First-principles data

When C$_{3}$HfTa$_{2}$ (space group Immm) is calculated with PET-OMat-S (machine-learned potential), the bulk elastic modulus is 286 GPa.
We ran GGA-PBEsol on a (110)-oriented surface of NiSiTa (space group F$\bar{4}$3m) (4.0 Å film) and found that its γ$_{surf}$ is 2.3 J m⁻².
When a (010) slab of ReTi (about 9 Å thick ({110} on the underlying cubic axes), with Al for the outermost Ti) is calculated with GGA-PBE, the N(E) within ~0.2 eV of E$_{F}$ is 0.734 states/eV per atom.
When a (010)-oriented surface of CoSiTi (space group Pnma) (7.3 Å film) is calculated with GGA-PBEsol, the N(E) within ~0.2 eV of E$_{F}$ is 0.938 states/eV per atom.
We ran LAK on a neutral silicon-site vacancy (v$_\text{Si}$) (site 1 of 2) in C$_{2}$SiV (space group P3m1) (32-atom cell) (remark: doubtful: the average over energy may be far from the value at the Fermi level itself, and can even change the other way) and found that its N(E) within ~0.4 eV of E$_{F}$ is 0.403 states/eV per atom.
We ran LDA on a (110)-oriented surface of Pb$_{2}$STe (space group P4/mmm) (9.4 Å film) and found that its VBM depth below vacuum is 4.5 eV.
When NbW2MoS8 (space group P-6m2) is calculated with GFN1-xTB (tight binding) (remark: doubtful: it relaxed to a cell whose proportions differ from the given one's by over 8%), the N(E) within ~0.4 eV of E$_{F}$ is 0.241 states/eV per atom, the Hill-averaged shear modulus G$_{H}$ is 27.19 GPa, the Young's modulus (Voigt–Reuss–Hill average) is 70.64 GPa, the elastic modulus C$_{11}$ is 167.5 GPa, the elastic modulus C$_{12}$ is 40.60 GPa and the elastic modulus C$_{13}$ is 14.23 GPa.
When In substituting for Ga (site 2 of 2) in Ga3AlP4 (space group Amm2) (1 in 12) is calculated with HSE06@PBE, the calculated largest gap near E$_{F}$ is 2.194 eV and the calculated HOMO-LUMO gap is 2.194 eV.
When a neutral nitrogen-site vacancy (VN) (site 1 of 4) in α-trisilicon tetranitride (28-atom cell) is calculated with PBE0@PBE, the calculated largest gap near E$_{F}$ is 1.926 eV, the calculated HOMO-LUMO gap is 1.893 eV, the net spin magnetisation per cell is 1 μ_B and the largest on-site spin moment is 0.208 μ_B. In the lab, undoped Si3N4 (P31c) shows an optical gap of 5.6 eV (powder, diffuse reflectance edge).
We ran rVV10 on a 2D sheet of 1T-hafnium(IV) selenide (space group P$\bar{3}$m1) (4 layers) and found that its VBM depth below vacuum is 5.5 eV.
When a (100)-oriented surface of palladium diphosphide (space group C2/c) (11.8 Å film) is calculated with GGA-PBE, the γ$_{surf}$ is 0.9 J m⁻².
We ran r²SCAN on GeO$_{6}$Si$_{2}$ (space group C2) and found that its lattice constant a is 8.650 Å, its b-axis lattice constant is 4.904 Å and its unit-cell parameter c is 5.496 Å.
When IrTe2 (space group C2/m) is calculated with r²SCAN+rVV10 (remark: doubtful: it includes the strain energy of another functional's geometry), the heat of formation is -0.4 eV atom⁻¹.
When a (010)-oriented surface of Ge$_{2}$NiPd (space group Pmc2$_{1}$) (6.0 Å film) is calculated with r²SCAN, the workfunction is 4.2 eV.
When a (010)-oriented surface of AlAs$_{2}$Ga$_{2}$Sb (space group Cm) (4.2 Å film) is calculated with GGA-PBE, the γ$_{surf}$ is 0.4 J m⁻².
We ran PBE+U on the (100) surface of MgTiO3 (space group C2/m) (12.7 Å film) and found that its VBM depth below vacuum is 7.3 eV.
When a neutral nitrogen-site vacancy (VN) in In$_{3}$NPSb (space group P3m1) (24-atom cell) is calculated with GGA-PBEsol, the N(E) within ~0.4 eV of E$_{F}$ is 0.286 states/eV per atom.
When a neutral Li interstitial in TiO2-II (space group Pbcn) (24-atom cell) is calculated with GGA-PBEsol, the net spin magnetisation per cell is 0.934 μ_B and the largest on-site spin moment is 0.130 μ_B.
We ran LDA on the (100) surface of Ru3Pt (space group Imm2) (4.1 Å film) and found that its workfunction is 4.8 eV.
We ran PET-OMAD-S (machine-learned potential) on Al$_{2}$In$_{3}$N$_{8}$ScY$_{2}$ (space group Cmm2) and found that its heat of formation is -0.8 eV atom⁻¹.
We ran PET-MAD-S 1.6 (machine-learned potential) on a neutral indium-site vacancy (VIn) (site 1 of 2) in AlAs$_{3}$GaIn (space group Pmm2) (24-atom cell, from the pure elements) and found that its energy of formation is 3.8 eV.
When modderite (cobalt monoarsenide) is calculated with MACE-MPA-0 (machine-learned potential), the volume is 13 Å³ per atom. Experimentally, it has a volume of 13.52 Å³/atom (diffraction).
When a (110)-oriented surface of B$_{2}$CoFe$_{2}$Ni (space group Fmm2) (3.6 Å film) is calculated with GGA-PBEsol, the net magnetization is 1.0 μ_B/atom.
We ran RPBE on AgI (space group F-43m) and found that its volume is 40 Å³ per atom. Experiment gives it a volume of 34.31 Å³/atom (diffraction).
We ran PW91 on pyrite-type nickel diarsenide and found that its heat of formation is -0.2 eV atom⁻¹.
We ran GGA-PBEsol on a 2D sheet of Al$_{2}$H$_{2}$O$_{3}$S (remark: doubtful) and found that its electron affinity χ is 1.2 eV.
We ran GGA-PBEsol on a (111)-oriented surface of AuCu3-type LaTl$_{3}$ (11.1 Å film) and found that its γ$_{surf}$ is 0.7 J m⁻².
We ran r²SCAN on Sn6Al2Si13Ge21 (space group Cm) (close pair) and found that its lattice constant a is 7.003 Å, its b-axis lattice constant is 12.12 Å, its unit-cell parameter c is 23.32 Å and its shortest Al···Al pair distance d$_{min}$ is 3.849 Å.
When a neutral C interstitial in CuIrAl (space group Pmmm) (24-atom cell) is calculated with GGA-PBEsol, the N(E) within ~0.4 eV of E$_{F}$ is 0.321 states/eV per atom.
When Ga$_{2}$In$_{2}$P$_{3}$Sb (space group Cmm2) is calculated with PET-OMat-S (machine-learned potential), the longitudinal wave speed c$_{L}$ in a polycrystal is 4.608 km s⁻¹, the speed of sound (shear waves, polycrystal) is 2.610 km s⁻¹ and the θ$_{D}$ from elastic constants is 292.4 K.
When InAlAsSb (space group P3m1) is calculated with GGA-PBE (remark: doubtful: it includes the strain energy of another functional's geometry), the heat of formation is -0.2 eV atom⁻¹.
We ran PBE+D3(BJ) on C substituting for P (site 5 of 6) in In4Ga3P6As (space group Cm) (1 in 12) (remark: doubtful: it includes the strain energy of another functional's geometry) and found that its substitution energy E$_{sub}$ is 3.1 eV.